r²SCAN+rVV10 predicts that Ba4Ru3O10 [Cmce] has a spin contribution to the Ru magnetic moment of 1.06 μB. Experiment gives it an ordered moment of 1 μB (for Ru, neutron powder diffraction).
DFT (LDA) predicts that rhombohedral AgTaO3 [R3c] has a heat of formation of -2.24 eV/atom.